Computed values

C$_{7}$H$_{6}$O$_{4}$S in P2$_{1}$/c, no. 14 by r²SCAN+rVV10 => volume 10.1 A^3/atom
TlGeF$_{5}$ in C2/c, no. 15 by r²SCAN => volume 15.7 A^3/atom
pyrochlore Tm$_{2}$Mn$_{2}$O$_{7}$ by r²SCAN+U => volume 10.7 A^3/atom
Cd2FeNpO6 in P-1 by r²SCAN+U => volume 12.9 A^3/atom
ZrNi$_{12}$ in I4/mmm, no. 139 by r²SCAN => volume 11.4 A^3/atom
Ca$_{3}$CoGa$_{3}$Ge$_{2}$ in P$\bar{6}$2m, no. 189 by r²SCAN => volume 19.9 A^3/atom
Ag$_{2}$Nb$_{4}$O$_{7}$(SeO$_{3}$)$_{4}$ in P$\bar{1}$, no. 2 by r²SCAN => volume 14.5 A^3/atom
Na$_{5}$NpO$_{4}$ in C2/m, no. 12 by r²SCAN+U => volume 17.0 A^3/atom
GdRh$_{3}$B in Pm$\bar{3}$m, no. 221 by r²SCAN => volume 14.7 A^3/atom; vs lab value: volume 14.64 Å³/atom (diffraction)
Sr$_{2}$Pd$_{3}$CuSi$_{4}$ in P$\bar{4}$m2, no. 115 by r²SCAN => volume 18.3 A^3/atom
TlPb$_{2}$PuCl$_{8}$ in Pmmm, no. 47 by r²SCAN+rVV10 => volume 28.3 A^3/atom
RbLiPaTe4 in P21/m by r²SCAN+rVV10 => volume 32.5 A^3/atom
NH$_{4}$Sn(HPO$_{4}$)F in Pnma, no. 62 by r²SCAN+rVV10 => volume 10.0 A^3/atom; vs lab value: volume 10.47 Å³/atom (diffraction)
C5H4N4S in Ibam by r²SCAN+rVV10 => volume 10.8 A^3/atom; vs lab value: volume 11.29 Å³/atom (298 K, diffraction)
Sc$_{2}$FeGa$_{8}$ in P4/mmm, no. 123 by r²SCAN => volume 16.4 A^3/atom
Nb$_{4}$ZnC$_{2}$Sb in P$\bar{6}$m2, no. 187 by r²SCAN => volume 15.2 A^3/atom
YHfCu4 in P4/mmm by r²SCAN => volume 16.1 A^3/atom
CaFe$_{3}$N$_{3}$ in P2$_{1}$/m, no. 11 by r²SCAN => volume 11.7 A^3/atom
Ta$_{2}$VMn in P4/mmm, no. 123 by r²SCAN => volume 15.0 A^3/atom
SrAuIn$_{3}$ in I4mm, no. 107 by r²SCAN => volume 26.4 A^3/atom
TlHgSnBr$_{5}$ in C2/c, no. 15 by r²SCAN+rVV10 => volume 35.2 A^3/atom
Li2BaAs2 in I4/mmm by r²SCAN => volume 22.1 A^3/atom
Y3Ir4Sn4 in Immm by r²SCAN => volume 21.6 A^3/atom
Bi$_{8}$AuAsCl$_{9}$ in P2$_{1}$/c, no. 14 by r²SCAN+rVV10 => volume 28.3 A^3/atom
Tl$_{3}$UNp$_{3}$S$_{8}$ in R$\bar{3}$m, no. 166 by r²SCAN+rVV10 => volume 28.5 A^3/atom
Rb$_{3}$BiPu$_{2}$Se$_{6}$ in C2/m, no. 12 by r²SCAN+rVV10 => volume 31.8 A^3/atom
RbPdTl in P2$_{1}$/m, no. 11 by r²SCAN => volume 32.5 A^3/atom
Ba$_{2}$InRhO$_{6}$ in Fm$\bar{3}$m, no. 225 by r²SCAN => volume 13.8 A^3/atom
Cs$_{2}$MgCd$_{2}$Te$_{4}$ in C2/m, no. 12 by r²SCAN+rVV10 => volume 36.0 A^3/atom
C$_{28}$H$_{18}$N$_{4}$O$_{4}$S$_{4}$ in P$\bar{1}$, no. 2 by r²SCAN+rVV10 => volume 10.7 A^3/atom
K3LiZr3S8 in R-3m by r²SCAN => volume 24.3 A^3/atom
LaIrSb$_{2}$ in Cmmm, no. 65 by r²SCAN+rVV10 => volume 25.2 A^3/atom